Calculated properties

Task: estimate the HSE06 hybrid DFT result for LaCu3S3 (P-31m).
Answer: volume 19.1 Å³ per atom

Task: estimate the r2SCAN meta-GGA result for Cu2InBS4 (I-4).
Answer: volume 17.4 Å³ per atom

Q: What does r2SCAN+U give for SrCo2(AsO4)2 (P-3)?
A: The volume is 15.7 Å³ per atom.
When SrCo2(AsO4)2 (P-1) is measured, the volume is 12.70 Å³/atom (diffraction).

Task: estimate the GGA-PBEsol result for NbPt2 (Immm).
Answer: volume 15.5 Å³ per atom
Measurements on it find a volume of 15.60 Å³/atom (diffraction).

Task: estimate the r2SCAN meta-GGA result for Gd2Ti2O5Te2 (I4/mmm).
Answer: volume 18.6 Å³ per atom

Q: What does r2SCAN meta-GGA give for Ag2CdSiSe3S (Pmn21)?
A: The volume is 24.8 Å³ per atom.

Q: What does rev-vdW-DF2 give for Pr2Nd3Se6 (C2/m)?
A: The volume is 28.5 Å³ per atom.

Q: What does r2SCAN meta-GGA give for KAuSe2 (P4/mbm)?
A: The volume is 27.9 Å³ per atom.
Experimentally, it has a volume of 27.16 Å³/atom (diffraction).

Q: What does r2SCAN meta-GGA give for Mn5ZnGa4 (P-1)?
A: The volume is 14.1 Å³ per atom.

Task: estimate the r2SCAN+U result for RbBaMnO4 (Pnma).
Answer: volume 17.1 Å³ per atom

Q: What does HSE06 hybrid DFT give for NdMoO4 (C2/c)?
A: The volume is 13.1 Å³ per atom.

Task: estimate the r2SCAN meta-GGA result for β-BiFeO3 (Pnma).
Answer: volume 11.9 Å³ per atom
When BiFeO3 (R3c) is measured, the volume is 12.36 Å³/atom (296 K, diffraction).

Task: estimate the r2SCAN meta-GGA result for PrZn2Ge2 (I4/mmm).
Answer: volume 19.5 Å³ per atom

Q: What does r2SCAN meta-GGA give for PbMg2O4 (Pbam)?
A: The volume is 11.4 Å³ per atom.

Task: estimate the DFT-LDA result for nevskite (BiSe) (P-3m1).
Answer: volume 28.1 Å³ per atom
When BiSe (Fm-3m) is measured, the volume is 26.87 Å³/atom (diffraction).

Task: estimate the r2SCAN+rVV10 result for CaLa2Se4 (I-42d).
Answer: volume 26.1 Å³ per atom

Task: estimate the GGA-PBEsol result for CaPd2Au4 (I4/mmm).
Answer: volume 18.0 Å³ per atom

Q: What does r2SCAN meta-GGA give for Sc3Pt4Zn (P4/mmm)?
A: The volume is 16.8 Å³ per atom.

Task: estimate the r2SCAN meta-GGA result for Al2SiS (I-42d).
Answer: volume 21.6 Å³ per atom

Task: estimate the r2SCAN meta-GGA result for HfNbInC (P-6m2).
Answer: volume 16.6 Å³ per atom

Q: What does r2SCAN+rVV10 give for AgCuHgSiS4 (I-4)?
A: The volume is 20.4 Å³ per atom.

Q: What does r2SCAN+rVV10 give for Mg2CdSe3 (Cmc21)?
A: The volume is 26.7 Å³ per atom.

Task: estimate the r2SCAN meta-GGA result for BaCu3Ge2 (P6/mmm).
Answer: volume 18.6 Å³ per atom

Task: estimate the r2SCAN meta-GGA result for Zr3TaN2 (P4/nmm).
Answer: volume 15.2 Å³ per atom

Task: estimate the r2SCAN meta-GGA result for Fe2Pd (Fd-3m).
Answer: volume 13.0 Å³ per atom

Q: What does r2SCAN meta-GGA give for KCdSb (P4/nmm)?
A: The volume is 32.2 Å³ per atom.

Task: estimate the r2SCAN meta-GGA result for MnCuSb2 (P-3m1).
Answer: volume 20.2 Å³ per atom

Task: estimate the r2SCAN meta-GGA result for La11Sn10 (I4/mmm).
Answer: volume 32.8 Å³ per atom

Q: What does r2SCAN+rVV10 give for Sr3Ge2As4 (P21/c)?
A: The volume is 27.1 Å³ per atom.
As measured, it has a volume of 27.21 Å³/atom (diffraction).

Task: estimate the r2SCAN meta-GGA result for Ni5SnAs2 (Cmcm).
Answer: volume 13.0 Å³ per atom

Q: What does r2SCAN meta-GGA give for Mn4Nb2O9 (P-3c1)?
A: The volume is 11.5 Å³ per atom.
Experimentally, it has a volume of 11.74 Å³/atom (diffraction).

Task: estimate the r2SCAN+rVV10 result for CuCd2AlTe4 (I-42m).
Answer: volume 30.6 Å³ per atom